Computed values

r2SCAN+rVV10 gives tetragonal UOI<sub>4</sub> (space group #87) a magnetization M of 0.00 μ_B/atom.

HSE06 predicts that KNO2 (space group Cm) has a magnetization M of 0.00 μ_B/atom.

r2SCAN+rVV10 gives orthorhombic AgCa<sub>2</sub>InSe<sub>4</sub> (space group #65) a magnetization M of 0.00 μ_B/atom.

r2SCAN gives tetragonal FeAu<sub>3</sub> (space group #123) a magnetization M of 0.00 μ_B/atom. As measured, FeAu3 (alloy, Fm-3m) has a saturation moment per atom of 0.725 μB.

r2SCAN predicts that orthorhombic CaFeP<sub>2</sub> (space group #66) has a magnetization M of 0.00 μ_B/atom.

r2SCAN+D4 predicts that monoclinic HI (space group #15) has a magnetization M of 0.00 μ_B/atom.

r2SCAN+rVV10 predicts that monoclinic CsPO<sub>3</sub> (space group #14) has a magnetization M of 0.00 μ_B/atom.

PBE gives PrRu₂Ga₂B (space group P4/mmm) (remark: 4f moments left out) a magnetization M of 0.00 μ_B/atom.

r2SCAN predicts that orthorhombic LaFePt<sub>4</sub> (space group #65) has a magnetization M of 0.63 μ_B/atom.

r2SCAN+U gives monoclinic Cu<sub>2</sub>FeVO<sub>4</sub> (space group #10) a magnetization M of 0.38 μ_B/atom.

r2SCAN+rVV10 predicts that BaHg3Se4 (space group I222) has a magnetization M of 0.00 μ_B/atom.

PBE gives RbCuSc₂Te₄ (space group Cmcm) a magnetization M of 0.00 μ_B/atom.

r2SCAN+D4 gives (C3H3N3)2(I2) (space group P-1) a magnetization M of 0.00 μ_B/atom.

r2SCAN predicts that hexagonal LuZnSi (space group #194) has a magnetization M of 0.00 μ_B/atom.

r2SCAN+rVV10 predicts that K2SnCl6 (space group P21/c) has a magnetization M of 0.00 μ_B/atom.

vdW-DF-cx predicts that Mg(ClO4)2 (space group P-3) has a magnetization M of 0.00 μ_B/atom.

r2SCAN predicts that cubic Ti<sub>6</sub>PtGe (space group #210) has a magnetization M of 0.00 μ_B/atom.

r2SCAN+U gives triclinic KFe<sub>3</sub>O<sub>6</sub>·2H<sub>2</sub>O (space group #1) (remark: the magnetic order is undecided) a magnetization M of 0.44 μ_B/atom.

r2SCAN predicts that triclinic Sr<sub>2</sub>FeOsO<sub>6</sub> (space group #2) has a magnetization M of 0.00 μ_B/atom.

r2SCAN+rVV10 predicts that cubic CsMgNbO<sub>4</sub> (space group #216) has a magnetization M of 0.00 μ_B/atom.

PBE predicts that lucabindiite (KAs<sub>4</sub>O<sub>6</sub>Cl) has a magnetization M of 0.00 μ_B/atom.

r2SCAN+U gives triclinic Cd<sub>3</sub>FeO<sub>5</sub> (space group #1) a magnetization M of 0.44 μ_B/atom.

PBE predicts that La4Pt3Si2Te2 (space group Imm2) has a magnetization M of 0.00 μ_B/atom.

HSE06+D3 predicts that rhombohedral PdPtBr<sub>4</sub> (space group #160) has a magnetization M of 0.00 μ_B/atom.

r2SCAN gives tetragonal LiMn<sub>5</sub>Ge<sub>2</sub> (space group #122) a magnetization M of 0.25 μ_B/atom.

r2SCAN predicts that cubic RhPb (space group #221) has a magnetization M of 0.00 μ_B/atom.

r2SCAN gives orthorhombic CoF<sub>4</sub> (space group #36) a magnetization M of 1.00 μ_B/atom.

r2SCAN+rVV10 predicts that Rb2CoS2 (space group Ibam) has a magnetization M of 0.00 μ_B/atom.

r2SCAN gives rutile IrO<sub>2</sub> a magnetization M of 0.00 μ_B/atom.

PBE gives B2 CoAl (space group Pm-3m) a magnetization M of 0.00 μ_B/atom.

r2SCAN+rVV10 gives Hg3AsO4 (space group P21/c) a magnetization M of 0.00 μ_B/atom.

r2SCAN+rVV10 predicts that tetragonal Cs<sub>2</sub>PdCl<sub>4</sub> (space group #123) has a magnetization M of 0.00 μ_B/atom.